Calculated properties

Formula	Symmetry	Case	Functional	Remark	Result	lab value
LaMn<sub>3</sub>Rh<sub>3</sub>P<sub>4</sub>	P-6m2, no. 187	-	DFT (PBEsol)	-	volume 13 Å³ per atom	-
MgCdTe2	R3m	(11-20) surface, 11.4 Å film	HSE06 hybrid DFT	-	mean distance to the nearest neighbour 2.772 Å; distance between the film's outermost nuclei 9.689 Å; shortest distance between two atoms 2.721 Å	-
A15 Mo<sub>3</sub>Al	Pm-3n, no. 223	substitutional Cr on the Al site, 1 in 8	DFT (PBEsol)	-	density of states within about 0.4 eV of the Fermi level 0.574 states/eV per atom; spin polarisation near the Fermi level 3.77 %; net spin moment of the cell 0.509 μB; largest spin moment on one atom 0.448 μB	-
α-Cr<sub>5</sub>Al<sub>8</sub>	-	substitutional Si on the Al site (next to 9 Al and 3 Cr), 1 in 16	r2SCAN meta-GGA	doubtful	mean distance from the doped site to its 12 nearest neighbours 2.619 Å	-
SrMgPd<sub>4</sub>Sn<sub>2</sub>	R-3m, no. 166	(11-20) surface plane, 9.0 Å film	HSE12s	doubtful: it includes the strain energy of another functional's geometry	surface energy 0.9 J/m²	-
Ti<sub>3</sub>Ir<sub>2</sub>Zn<sub>3</sub>	P-62m, no. 189	(10-10) surface plane, 12.0 Å film	PBEsol+DMFT	-	largest lasting moment of a d shell in the paramagnet 0.310 μB; largest instantaneous moment of a d shell 1.657 μB; mass enhancement of the quasiparticles 1.175	-
CsNiBr<sub>3</sub>	P6<sub>3</sub>/mmc, no. 194	(11-20) surface plane, 11.1 Å film	HSE06 hybrid DFT	-	mean distance to the nearest neighbour 2.764 Å; distance between the film's outermost nuclei 11.03 Å; shortest distance between two atoms 2.503 Å	-
Zr<sub>2</sub>Co<sub>2</sub>Al	Immm, no. 71	-	r2SCAN+rVV10+SOC	-	density of states within about 0.4 eV of the Fermi level 0.837 states/eV per atom	-
pyrite-type SiN<sub>2</sub>	-	(110) surface plane, 4.7 Å film	HSE06 hybrid DFT	-	calculated smallest direct gap 1.275 eV	-
KZrF<sub>5</sub>	Immm, no. 71	-	HSE06 hybrid DFT	-	volume 21 Å³ per atom	KZrF5 (P-1): volume = 13.64 Å³/atom (293 K, diffraction)
Ni<sub>3</sub>CuO	Pm-3m, no. 221	-	r2SCAN meta-GGA	-	lattice constant a 3.734 Å	-
Ba2SrLu2O5Te	I4/mmm	-	HSE06 hybrid DFT	-	formation energy -3.0 eV per atom	-
V<sub>6</sub>CrMo<sub>4</sub>In	Imm2, no. 44	-	r2SCAN+rVV10	-	density of states within about 0.4 eV of the Fermi level 0.768 states/eV per atom; energy of mixing from V6Cr5In and V6Mo5In in the Immm structure 6.325 meV/atom	-
ordered In<sub>0.75</sub>Al<sub>0.125</sub>Ga<sub>0.125</sub>As<sub>0.25</sub>Sb<sub>0.75</sub>	Cm, no. 8	-	r2SCAN meta-GGA	-	energy of mixing from In3GaAsSb3 and In3AlAsSb3 in the R3m structure 0.507 meV/atom	-
ZrPd<sub>6</sub>Zn	P4/mmm, no. 123	neutral Zr-site vacancy, 32-atom cell, from the pure elements	PET-MAD-S 1.6 (machine-learned potential)	-	formation energy 4.9 eV	-
GaAl5N4P2	Cm	Si substituting for P (site 2 of 2), 1 in 8	HSE06 hybrid DFT	doubtful: a missing or small moment may come from starting with too little spin, or none	calculated widest gap near the Fermi level 0.289 eV; calculated gap between filled and empty levels 0.000 eV; net spin moment of the cell 0.000 μB; largest spin moment on one atom 0.000 μB	-